Simulation summary

HgSnS (P3m1, no. 156) was studied in SCAN+rVV10, where its volume equals 26.4 Å³/atom.

Rb$_2$KTcO$_4$ (I$\bar{4}$, no. 82) (at 10 GPa) was studied in r2SCAN meta-GGA, where its change in volume equals -18.54 %.

L10 MnNi (P4/mmm, no. 123) was studied in r2SCAN+rVV10, where its calculated band gap equals 0.00 eV. Measurements on MnNi (L1_0, P4/mmm) find a band gap of 0 eV (a metal, no gap).

Zr$_2$GeSiO$_8$ (I$\bar{4}$, no. 82) was studied in r2SCAN meta-GGA, where its formation energy equals -3.08 eV/atom.

HfZrSe$_2$Te$_2$ (Cm, no. 8) (-1.5% biaxial strain in the (100) plane) was studied in r2SCAN+D3(BJ), where its lattice constant a equals 14.67 Å, its lattice constant b equals 3.817 Å, its lattice constant c equals 6.608 Å, its density equals 6.868 g/cm³, its mean distance to the nearest neighbour equals 2.729 Å and its shortest distance from Zr to its first shell of neighbours equals 2.675 Å.

Within MACE-MPA-0 (machine-learned potential), Ce$_3$GaN (Pm$\bar{3}$m, no. 221) is found to have a formation energy of -0.82 eV/atom.

TiZrC (P3m1, no. 156) was studied in PET-OMAD-S (machine-learned potential), where its formation energy equals -0.65 eV/atom.

Zr$_2$InC (R3m, no. 160) was studied in r2SCAN meta-GGA, where its formation energy equals -0.84 eV/atom.

Within PET-OMat-S (machine-learned potential), Ba2MnZn2As2O2 (I4/mmm) (+1% biaxial strain in the (001) plane, other dimensions held) is found to have an energy relative to the unstrained cell of 2.149 meV/atom and a mean in-plane stress, positive in tension of 1.662 GPa.

Within r2SCAN-L, GaAl3As3P (R3m) is found to have a volume of 22.2 Å³/atom.

Within GGA-PBEsol, Cd4Zn3S5Te2 (R3m) (at 3 GPa) (remark: without LO-TO splitting) is found to have a highest zone-center phonon frequency of 334 cm-1.

Within rev-vdW-DF2, AgAl7 (Fm-3m) is found to have a calculated band gap of 0.00 eV.

Al$_2$InGa$_2$As$_5$ (Cm, no. 8) (+2.4% biaxial strain in the (010) plane) was studied in TASK, where its calculated band gap equals 1.42 eV.

Within r2SCAN meta-GGA, B$_3$AlN$_2$As$_2$ (Cm, no. 8) (remark: without LO-TO splitting) is found to have a highest zone-center phonon frequency of 893 cm-1.

Within rev-vdW-DF2, Hf$_3$S$_5$Te (P3m1, no. 156) is found to have a density of states within about 0.2 eV of the Fermi level of 0.214 states/eV per atom.

Within r2SCAN meta-GGA, Sr$_2$HfZrO$_6$ (I4/m, no. 87) is found to have a highest zone-centre vibration of the computed cell of 818.9 cm⁻¹.

BaGd$_2$O$_3$ (P$\bar{3}$m1, no. 164) was studied in GGA-PBEsol (remark: not the ground state), where its volume equals 15.9 Å³/atom.

Within PBE0, Na$_2$CdCl$_2$Br$_2$ (I4/mmm, no. 139) (remark: without LO-TO splitting) is found to have a highest zone-center phonon frequency of 253 cm-1.

CsRb$_3$H$_4$Se$_4$ (P1, no. 1) (-2% uniaxial strain along [100]) was studied in DD-RSH-CAM, where its calculated smallest direct gap equals 5.206 eV.

cadmium metasilicate (Ibam, no. 72) (on the lattice of ZnSiO3) was studied in WC, where its calculated band gap equals 2.38 eV. In the lab, unstrained CdSiO3 (P21/c) shows a band gap of 5.1 eV (powder, 10 K, synchrotron UV-VUV luminescence excitation edge).

barium aluminum niobate (Fm$\bar{3}$m, no. 225) (+2.4% uniaxial strain along [111], other dimensions held) was studied in GGA-PBEsol, where its energy relative to the unstrained cell equals 7.382 meV/atom and its uniaxial stress, positive in tension equals 7.709 GPa.

FeCd2 (Cmcm) was studied in HSE06 hybrid DFT, where its density of states within about 0.2 eV of the Fermi level equals 0.349 states/eV per atom, its spin polarisation near the Fermi level equals -23.59 % and its largest spin moment on one atom equals 3.168 μB.

Within MACE-MPA-0 (machine-learned potential), IrPdZnGa (F$\bar{4}$3m, no. 216) is found to have a shear modulus (Hill average) of 40.75 GPa, a Young's modulus (Hill average) of 113.7 GPa, an elastic constant C11 of 200.9 GPa, an elastic constant C12 of 171.8 GPa, an elastic constant C44 of 78.69 GPa and a Poisson's ratio (Hill average) of 0.396.

K$_2$MgZrS$_4$ (P2/m, no. 10) was studied in r2SCAN meta-GGA, where its volume equals 23.1 Å³/atom.